DFT results

LaLuN₂ (P4/mmm, No. 123); PBEsol; bulk modulus: 148 GPa
Sr₆SnO₈ (Fm3̄m, No. 225); PBEsol; bulk modulus: 91 GPa
Nb₂V₂Si₄As₃P (I4mm, No. 107); PBEsol; bulk modulus: 168 GPa
Ba2AuN (R3m); PBEsol; bulk modulus: 42 GPa
LiNbIrAl (F4̄3m, No. 216); optB86b-vdW; bulk modulus: 175 GPa
CaZnCdWO₆ (R3, No. 146); MACE-MPA-0 (machine-learned potential); bulk modulus: 110 GPa
CrAs₂ (P6₃/mmc, No. 194); PBEsol; bulk modulus: 111 GPa
Ti₂Pd₂Co₂ZnAl (P4̄m2, No. 115); r2SCAN; bulk modulus: 183 GPa
Al3SbO7 (R3m); PBEsol; bulk modulus: 132 GPa
Ti3Pd2NiGa2Al (Amm2); SevenNet-0 (machine-learned potential) (remark: doubtful: it relaxed to a cell whose proportions differ from the given one's by over 8%); bulk modulus: 137 GPa
D1a WNi₄; r2SCAN; bulk modulus: 262 GPa
La₃RhZn₃Sn₂ (P6̄2m, No. 189); PET-MAD-S 1.6 (machine-learned potential); bulk modulus: 55 GPa
MgCd₄S₄Se (Imm2, No. 44); PET-MAD-S 1.6 (machine-learned potential); bulk modulus: 58 GPa
Sc₃Ag₂In (P4/mmm, No. 123), at the lattice parameters of Sc₃Zn₂In; PBEsol; bulk modulus: 105 GPa
Sc₂Co₃Al (P6₃/mmc, No. 194), at the lattice parameters of Sc₂Co₃In; PBEsol; bulk modulus: 86 GPa
UPtSn (F-43m); MACE-MPA-0 (machine-learned potential); bulk modulus: 102 GPa
FeS (P6̄m2, No. 187); PET-OMat-S (machine-learned potential) (remark: not the ground state); bulk modulus: 114 GPa [observed: FeS (P-62c): bulk modulus 73 GPa (300 K, compression data)]
In₄SnTe₄ (Pa3̄, No. 205); PBEsol; bulk modulus: 20 GPa
4H-SiC; GFN1-xTB (tight binding); bulk modulus: 204 GPa [observed: bulk modulus 220 GPa (4H, 300 K)]
Li₂SiTe₃ (Imm2, No. 44); vdW-DF-C09; bulk modulus: 29 GPa
Mo₂FePt₉ (P4/mmm, No. 123); r2SCAN; bulk modulus: 260 GPa
Ti₂CrIr₂NiIn₂ (P4̄m2, No. 115); PBEsol; bulk modulus: 190 GPa
Pd₆AgAl₂ (Fmmm, No. 69), at the lattice parameters of Pd₆CuAl₂; PBEsol; bulk modulus: 223 GPa
Nb₃CrC₃ (R3m, No. 160); MACE-MPA-0 (machine-learned potential); bulk modulus: 302 GPa
FeIr₄In₃ (P4/mmm, No. 123); MACE-MPA-0 (machine-learned potential); bulk modulus: 193 GPa
Ti₂InGe (P4/mmm, No. 123); PBEsol; bulk modulus: 118 GPa
W₂Co₃Cu (R3̄m, No. 166); HSE06; bulk modulus: 240 GPa
NaTbO₂ (R3̄m, No. 166); MACE-MPA-0 (machine-learned potential); bulk modulus: 81 GPa
naldrettite (Pd₂Sb); PBEsol; bulk modulus: 151 GPa
Cs₂LuScSe₄ (R3̄m, No. 166); HSE06; bulk modulus: 39 GPa
Rb₂Ge₃Te₅ (C2/m, No. 12); PET-MAD-S 1.6 (machine-learned potential); bulk modulus: 18 GPa
Sc₂NbMo₃ (R3̄m, No. 166); PBEsol; bulk modulus: 159 GPa